Benchmark for Zr3Ti2Ga3 (P63/mcm)

### Volume
| source | value | notes |
|---|---|---|
| DFT (PBE) | 18.79 Å³/atom | calculated |
| r2SCAN+rVV10 | 18.51 Å³/atom | calculated |
| r2SCAN meta-GGA | 18.68 Å³/atom | calculated |
| expt. | 18.94 Å³/atom | diffraction |